{"compound": "LiBeAs(100) surface", "space_group": "No. 129", "system": "film thickness 9.4 Å", "method": "GGA-PBEsol", "theoretical E_gap [eV]": 1.0}
{"compound": "wurtzite carborundum", "method": "HSE", "theoretical largest energy gap near the Fermi level [eV]": 3.189, "theoretical E_LUMO − E_HOMO [eV]": 3.189, "measured": "band gap = 3.3 eV (2H)"}
{"compound": "RhIr3O8", "space_group": "No. 10", "method": "r²SCAN", "near-Fermi-level density of states (DOS, window half-width ≈ 0.4 eV) [states/eV per atom]": 0.489}
{"compound": "AlIn3P4", "space_group": "No. 215", "system": "neutral antisite indium on the phosphorus sublattice (In_{P}), vs. pure elements, 32 atoms/cell", "method": "MACE-MPA-0 (machine-learned potential)", "formation enthalpy [eV]": 2.1}
{"compound": "ZnGeSn2O6", "space_group": "No. 146", "method": "GGA-PBEsol", "elastic stiffness coefficient c33 [GPa]": 201.9, "elastic stiffness coefficient c44 [GPa]": 67.36, "Poisson's ratio (Voigt–Reuss–Hill average)": 0.357, "longitudinal wave speed cL in a polycrystal [km s⁻¹]": 5.989, "shear sound speed (polycrystalline) [km s⁻¹]": 2.823, "Debye temperature from elastic constants [K]": 412.9}
{"compound": "germanium monophosphide", "space_group": "No. 12", "method": "HSE06@PBE", "theoretical Eg (direct) [eV]": 0.821, "measured": "band gap = 0.9 eV"}
{"compound": "LaPdGa3", "space_group": "I-4m2", "method": "DFT-LDA", "near-Fermi-level density of states (DOS, window half-width ≈ 0.4 eV) [states/eV per atom]": 0.432}
{"compound": "L10 NiFe(101) surface", "system": "film thickness 8.1 Å", "method": "RPBE", "near-Fermi-level density of states (DOS, window half-width ≈ 0.2 eV) [states/eV per atom]": 0.835, "spin polarization near the Fermi level [%]": -63.46, "largest single-site spin moment (m_max) [Bohr magnetons]": 2.804}